At the PET-OMat-S+D3(BJ) (machine-learned potential) level, NaCaAsO₄ (I4̄) shows a G_Hill of 10.38 GPa, a VRH Young's modulus of 28.58 GPa, a C11 of 62.62 GPa, a C12 of 37.78 GPa, a C13 of 31.73 GPa and a C33 of 37.90 GPa.

According to r2SCAN meta-GGA, niobium arsenide (I4₁md) (-2% biaxial strain in the (110) plane) (remark: without LO-TO splitting) has a highest Γ-point phonon frequency of 291 1/cm. When unstrained NbAs (non-centrosymmetric body-centred tetragonal (NbAs type), I41md) is measured, the highest zone-centre phonon is 268.2 cm⁻¹ (single crystal, 300 K, polarized micro-Raman).

At the r2SCAN meta-GGA level, In3GaAl2As6 (Pmm2) shows a V/N of 25 Å³ per atom.

At the optPBE-vdW level, Mg₃HfTi₂N₆ (C2/m) shows a V/N of 10 Å³ per atom.

According to DSH, Rb₂YBiS₄ (P2/m) (at 4 GPa) has a calculated Eg (direct) of 3.543 eV.

According to HSE06+D3, PSF3 (Pmn21) (at 1 GPa) has a min. optical phonon freq. at Γ (imag. as negative) of 43.78 1/cm.

At the LDA (VWN) level, Pt₃CuAl₂ (P3m1) (+3.6% biaxial strain in the (0001) plane) shows a calculated band gap of 0.0 eV.

According to r2SCAN+SOC, barium fluorosilicate (R3̄m) has a calculated band gap of 8.8 eV.